DFT results

## Sn3Si (tin silicide) [Imm2, orthorhombic], at 1.5 GPa
DFT (r2SCAN) results
lattice parameter along the a axis: 4.392 angstrom
cell parameter along the b axis: 14.45 angstrom
c lattice constant: 7.610 angstrom
density: 5.286 g/cm³
mean NN distance: 2.609 angstrom
shortest bond length from Sn to its first coordination sphere: 2.619 angstrom

## TiSn2S2Te2Se2 [C2/m]
r2SCAN+D3(BJ) results
lattice parameter along the a axis: 14.24 angstrom
cell parameter along the b axis: 3.701 angstrom
c lattice constant: 9.482 angstrom
density: 5.297 g/cm³
mean NN distance: 2.619 angstrom
β (conventional cell): 106.9 °

## Ag2PdO2 (silver palladium oxide) [Immm, orthorhombic], -1% biaxial strain in the (010) plane
DFT (r2SCAN) results
lattice parameter along the a axis: 2.984 angstrom
cell parameter along the b axis: 4.593 angstrom
c lattice constant: 9.837 angstrom
density: 8.725 g/cm³
mean NN distance: 2.144 angstrom
shortest bond length from Ag to its first coordination sphere: 2.296 angstrom
experimental value: Ag2PdO2 (Immm): a = 3.008 Å (X-ray powder diffraction, on the paper's own axes)

## Co3Al2 [P4/mmm], +0.5% biaxial strain in the (001) plane
DFT (PBEsol) results
lattice parameter along the a axis: 2.814 angstrom
c lattice constant: 14.09 angstrom
density: 6.870 g/cm³
mean NN distance: 2.433 angstrom
shortest bond length from Al to its first coordination sphere: 2.441 angstrom
distance from Al to its farthest first-shell neighbor: 2.449 angstrom

## dry ice (CO2)
HSE06+D3 results
lattice parameter along the a axis: 5.681 angstrom
density: 1.594 g/cm³
mean NN distance: 1.162 angstrom
shortest bond length from O to its first coordination sphere: 1.162 angstrom
distance from O to its farthest first-shell neighbor: 1.162 angstrom
experimental value: a = 5.575 Å (cubic, CO2 type, 83 K), density 1.56 g/cm³ (solid, solid)

## Ru-Pt compound RuPt [P4/mmm, tetragonal]
DFT (PBEsol) results
lattice parameter along the a axis: 2.701 angstrom
c lattice constant: 3.871 angstrom
density: 17.41 g/cm³
mean NN distance: 2.701 angstrom

## C14H14N4O4 [P-1, triclinic], +1.5% biaxial strain in the (001) plane
r2SCAN+D3(BJ) results
lattice parameter along the a axis: 4.704 angstrom
cell parameter along the b axis: 8.727 angstrom
c lattice constant: 8.700 angstrom
density: 1.509 g/cm³
mean NN distance: 1.135 angstrom
shortest bond length from N to its first coordination sphere: 1.253 angstrom

## Nb-Mo-Ru compound Nb3Mo2Ru5 [P4/mmm, tetragonal]
DFT (r2SCAN) results
lattice parameter along the a axis: 2.933 angstrom
c lattice constant: 17.85 angstrom
density: 10.55 g/cm³
mean NN distance: 2.697 angstrom

## VTaNbN3 [P3m1]
DFT (r2SCAN) results
lattice parameter along the a axis: 3.054 angstrom
c lattice constant: 7.484 angstrom
density: 10.08 g/cm³
mean NN distance: 2.138 angstrom
shortest bond length from N to its first coordination sphere: 2.095 angstrom
distance from N to its farthest first-shell neighbor: 2.229 angstrom

## Ta-Nb-Cr-Mo compound TaNb2Cr4Mo [Pmmm, orthorhombic]
DFT (r2SCAN) results
lattice parameter along the a axis: 4.275 angstrom
cell parameter along the b axis: 4.373 angstrom
c lattice constant: 6.169 angstrom
density: 9.656 g/cm³
mean NN distance: 2.627 angstrom

## LaSO [Cmce], -3.6% biaxial strain in the (010) plane
DFT (r2SCAN) results
lattice parameter along the a axis: 12.78 angstrom
cell parameter along the b axis: 6.110 angstrom
c lattice constant: 5.725 angstrom
density: 5.557 g/cm³
mean NN distance: 2.265 angstrom
shortest bond length from S to its first coordination sphere: 2.078 angstrom
experimental value: LaSO (Cmce): a = 13.215, b = 5.943, c = 5.938 Å (diffraction, on the paper's own axes)

## C2N2Te3 [Pnma]
r2SCAN+rVV10 results
lattice parameter along the a axis: 10.19 angstrom
cell parameter along the b axis: 14.62 angstrom
c lattice constant: 4.741 angstrom
density: 4.087 g/cm³
mean NN distance: 1.644 angstrom
shortest bond length from C to its first coordination sphere: 1.164 angstrom